Computed values

crystal	symmetry	theory	V/N [A^3/atom]	measured
Ni$_{3}$Cu$_{2}$Zn$_{4}$	C2/m	r²SCAN	12	-
Ba$_{8}$Fe$_{8}$O$_{21}$	P1	r2SCAN+U	14	-
A15 Mo$_{3}$Al	Pm$\bar{3}$n	r²SCAN	15	-
Mo4Ni2C	Fd-3m	r²SCAN	13	-
C16H13BrO4	P-1	r2SCAN+rVV10	10	-
C$_{8}$H$_{8}$NO$_{9}$Pr	P$\bar{1}$	r2SCAN+rVV10	9	-
Y3Pt4Sn4	Immm	r²SCAN	22	-
La$_{3}$PtSe$_{2}$	Immm	r2SCAN+rVV10	28	-
LiSb$_{2}$F$_{7}$	Pnma	r2SCAN+rVV10	14	-
C$_{11}$H$_{19}$N$_{3}$O$_{3}$	P1	r2SCAN+rVV10	8	volume 8.81 Å³/atom (160 K, diffraction)
SrAu$_{6}$Bi$_{2}$	Immm	r²SCAN	24	-
Cu$_{8}$Zn$_{2}$Si	C2/m	r²SCAN	12	-
PdPt$_{2}$B	Imma	r²SCAN	14	-
BaErCuTe$_{2}$Se	Cmcm	r2SCAN+rVV10	28	-
graţianite (Bi$_{2}$MnS$_{4}$)	-	r²SCAN	24	-
ZrIr$_{2}$Zn	P4/mmm	r²SCAN	16	-
SmMo2SbO9	C2/c	r²SCAN	16	-
ScCu$_{5}$Ga$_{7}$	Imm2	r²SCAN	14	-
Cs$_{5}$Ce$_{2}$F$_{12}$	C2/m	r2SCAN+U	22	-
NiPd3Se4	P42/m	r²SCAN	19	-
Zr7N8	P-1	r²SCAN	13	-
Rb$_{3}$AlSb$_{2}$	Ibam	r2SCAN+rVV10	40	-
Hf$_{2}$Be$_{17}$	R$\bar{3}$m	r²SCAN	9	-
La$_{2}$AgGa$_{7}$	P$\bar{4}$m2	r²SCAN	20	-
CaCuCrS$_{3}$	P2$_{1}$/m	r²SCAN	18	-
Sr$_{3}$Pt$_{2}$Zn$_{3}$	Cmcm	r²SCAN	25	-
Ti3Zn	Pm-3m	r²SCAN	16	-
NdCoGe$_{2}$	Cmcm	r²SCAN	18	-
CaLa3Y3Se8	R-3m	r2SCAN+rVV10	27	-
Pd$_{4}$Zn$_{8}$In	Pmm2	r²SCAN	15	-
BaAs	C2/m	r2SCAN+rVV10	33	-
RhAuIn$_{4}$	P4/mmm	r²SCAN	22	-